compound, space group, case, method, remark, result, observed
Cs2Li4UO6, P-3m1, -, PBEsol+U+D3(BJ), doubtful, electron band mass 4.66 mₑ, -
Y3GaSe2, Immm, at 1.5 GPa, DFT-r2SCAN, -, maximum distance from Se to its first-shell neighbors 2.915 Å; change in cell volume -1.978 %, -
PbSnTe2, P4/mmm, -, DFT (LDA), doubtful: the gap is so narrow that the bands may be crossed or inverted, calculated Eg^dir 0.059 eV, -
CeSF (cerium fluorosulfide), P4/nmm, -, SevenNet-l3i5 (machine-learned potential), -, enthalpy of formation -2.9 eV/atom, -
TiCoPtAl, F-43m, -1.2% uniaxial strain along [001], PBEsol+DMFT, -, max. long-lived d moment (PM state) 1.130 μB; largest unscreened (instantaneous) d-shell local moment 1.614 μB, -
BaSrZr2O6, Pmm2, -, rigid-ion Morse (force field), doubtful, lowest zone-center optical phonon frequency (negative if imaginary) 75.82 cm-1, -
Pt7Ni, Fm-3m, -1% uniaxial strain along [111], optB86b-vdW, -, mean density of states in a window of roughly ±0.2 eV centred on EF 1.678 states/eV per atom; spin polarisation of the electronic states near the Fermi level -24.63 %; maximum site-projected spin moment 0.852 μB, -
KIBr2, R-3m, -, RPA@r²SCAN, -, enthalpy of formation -1.1 eV/atom, -
IrNiCu3Al5, Cm, -, LAK, doubtful: it includes the strain energy of another functional's geometry, enthalpy of formation -0.4 eV/atom, -
LiRa2ReO6, Fm-3m, -, DFT-PBEsol, -, arithmetic mean of the Voigt and Reuss shear moduli 42.71 GPa; VRH-averaged elastic modulus E 110.8 GPa; elastic stiffness c11 122.6 GPa; elastic stiffness c12 75.02 GPa; elastic stiffness c44 63.15 GPa, -
VPtSe2Te2, -, sheet, optB86b-vdW, -, net magnetization 0.1 μ_B/atom, -
USi3, Pm-3m, -, LDA+SOC, -, V/N 16 Å3/atom, volume 16.44 Å³/atom (diffraction)
NiHgF6, R-3, -, WC, -, enthalpy of formation -1.7 eV/atom, -
SrAgIn, P-62m, -, DFT-r2SCAN, -, elastic stiffness c33 68.74 GPa; elastic stiffness c44 27.57 GPa; Poisson's ratio (Voigt–Reuss–Hill average) 0.281; polycrystalline longitudinal sound velocity 3.385 km/s; polycrystalline transverse sound velocity 1.869 km/s; Debye temperature from elastic constants 206.2 K, -
PbMoSe3Te, Pm, -, SOGGA, -, mean density of states in a window of roughly ±0.2 eV centred on EF 0.658 states/eV per atom, -
BaMg2AgSi, I4mm, -, PET-OMAD-S (machine-learned potential), -, arithmetic mean of the Voigt and Reuss shear moduli 24.27 GPa; VRH-averaged elastic modulus E 61.36 GPa; elastic stiffness c11 77.33 GPa; elastic stiffness c12 21.85 GPa; elastic stiffness c13 30.97 GPa; elastic stiffness c33 67.95 GPa, -